Computed values

We ran DFT (PBE) on In2Ga2AlN5 (space group C222) and found that its average electron effective mass is 0.10 mₑ.
When Ba2TiPbO6 (space group Amm2) ((100)-plane biaxial strain: +3.6%, cell clamped out of plane) is calculated with DFT (PBEsol) (remark: doubtful), the average electron effective mass is 0.91 mₑ.
In experiments on unstrained NbC (Fm-3m), the shear modulus is 198 GPa (room-temperature experiment of Brown et al. 1966) and the Young's modulus is 580 GPa. In experiments on unstrained NbC (rock salt, Fm-3m), the C11 is 620 GPa (single crystal) and the C12 is 200 GPa (single crystal). We ran DFT (PBEsol) on cubic niobium carbide (keeping the NbN lattice) and found that its N(E) within ~0.2 eV of EF is 0.341 states/eV per atom, its average vF is 8.525 10⁵ m/s, its G_Hill is 251.1 GPa, its Hill-averaged Young's modulus is 620.5 GPa, its C11 is 880.5 GPa and its C12 is 146.6 GPa.
We ran PET-OMAD-S (machine-learned potential) on Ca2La (space group Fd-3m) and found that its atomic volume is 40.0 Å3/atom.
When MgCdSc4O8 (space group F-43m) (keeping the MgCdIn4O8 lattice) is calculated with DFT (PBEsol) (remark: without LO-TO splitting), the maximum zone-center phonon frequency (no LO-TO splitting) is 579 1/cm.
We ran RPBE on Mg2CdHgTe4 (space group Cm) (-0.75% (001) biaxial strain) and found that its average electron effective mass is 0.11 mₑ.
We ran DFT (PBEsol) on orthorhombic germanium monosulfide (+2% (100) biaxial strain) (remark: doubtful) and found that its average electron effective mass is 0.30 mₑ.
When aluminum tantalate (space group P-4m2) is calculated with HSE06@PBE, the computed bandgap is 4.97 eV.
We ran rev-vdW-DF2 on Al2SbCl (space group P-6m2) (on the lattice of Tl2SbCl) and found that its mean nearest-neighbour distance is 2.633 Å and its average distance from the Al site to its first coordination shell is 3.053 Å.
We ran DFT (PBE) on EuPd2Ge2 (space group P4/nmm) (under an applied pressure of 4 GPa) and found that its net magnetization is 1.37 μB per atom.
We ran MS2 on a nanosheet of LiFeI4 and found that its net magnetization is 0.00 μB per atom.
When BiSbS3 (space group R3m) (at 8 GPa) is calculated with DFT (PBEsol), the unit-cell parameter a is 3.710 Å, the lattice constant c is 25.41 Å, the volumetric mass density is 7.020 g/cm³, the mean nearest-neighbour distance is 2.609 Å and the average distance from the S site to its 6 nearest neighbors is 2.611 Å.
When Sc2InAl3Cu3O12 (space group Cm) is calculated with DFT (PBEsol), the net magnetization is 0.13 μB per atom.
When Si5Ge7 (space group Cm) is calculated with HSE03 (remark: doubtful: the step to a band edge, which was taken from another method's bands, may not hold here), the computed bandgap is 0.66 eV.
When Li2SrGeS4 (space group I-42m) ((001)-plane biaxial strain: +1.6%, cell clamped out of plane) is calculated with PBE+D3, the average electron effective mass is 0.47 mₑ.
We ran DFT (PBE) on SnGeSe2 (space group Pmn2_1) (ordered, space group Pm, 100% unlike pairs) (remark: doubtful: it includes the strain energy of another functional's geometry) and found that its energy relative to the Pmc21 ordering is 1.704 meV/atom.